Calculations on Ir3Ni5Ge2Si6 (#6) (ε_biax = -1% in the (001) plane) with GGA-PBE yield a mean atomic volume of 13 Å³ per atom.
Calculations on RuCoPdSi6 (#107) with GGA-PBE yield a length of lattice vector a of 3.836 Å, a c of 17.97 Å, a volumetric mass density of 5.462 g/cc and a mean nearest-neighbour distance of 2.383 Å.
Calculations on Ru2PS2Br (#4) with GGA-PBEsol (remark: doubtful: the average over energy may be far from the value at the Fermi level itself, and can even change the other way) yield a mean density of states in a window of roughly ±0.4 eV centred on E_F of 0.207 states/eV per atom.
Calculations on Si2GeSn (#156) (+2.4% (10-10) biaxial strain, out-of-plane dimension fixed) with GGA-PBE yield a mean nearest-neighbour distance of 2.498 Å, a minimum first-shell distance around Si of 2.423 Å and a distance from Si to its farthest first-shell neighbor of 2.606 Å.
With PBE+U, we obtain for KCoGe3O8 (#5) a net magnetization of 0.0 μ_B/atom.
With GGA-PBE, we obtain for Sc6Mn6OsGa16 (Immm) a length of lattice vector a of 8.695 Å, a b-axis lattice constant of 8.723 Å and a c of 12.63 Å.
Calculations on MnFeAl4O8 (I-4m2) with PBE+U yield an E_form of -3.0 eV/atom.
With GGA-PBEsol, we obtain for AlB2-type holmium diboride (remark: doubtful) a mean density of states in a window of roughly ±0.2 eV centred on E_F of 1.232 states/eV per atom and a spin polarization near the Fermi level of -69.62 %.
Calculations on Li4Au3Cu3Ge2 (#8) (ε_biax = +1.2% in the (010) plane) with GGA-PBE yield a mean atomic volume of 17 Å³ per atom.
Calculations on In4AlN5 (I4/mmm) with GGA-PBEsol yield a lowest zone-center optical phonon frequency (negative if imaginary) of -235.6 1/cm.
With GGA-PBEsol, we obtain for cubic perovskite SZO a mean atomic volume of 14 Å³ per atom. As measured, SrZrO3 (Pnma) has a volume of 13.79 Å³/atom (diffraction).
With GGA-PBE, we obtain for NaLaRu2O6 (#121) (ε_biax = +1.6% in the (001) plane) (remark: doubtful) a mean density of states in a window of roughly ±0.2 eV centred on E_F of 0.480 states/eV per atom and a spin polarization near the Fermi level of -47.78 %.
With PET-OMat-S (machine-learned potential), we obtain for CoNiSi2 (#123) (-3.6% (100) biaxial strain, out-of-plane dimension fixed) a lowest zone-center optical phonon frequency (negative if imaginary) of 145.7 1/cm.
Calculations on Be2Ge (#225) with GGA-PBEsol yield a mean atomic volume of 13 Å³ per atom.
With PET-OMat-S (machine-learned potential), we obtain for PbSi4Ge5 (#8) a mean atomic volume of 24 Å³ per atom.
Calculations on ZrTaTi2Si4 (Cmmm) with GGA-PBEsol yield a mean atomic volume of 15 Å³ per atom.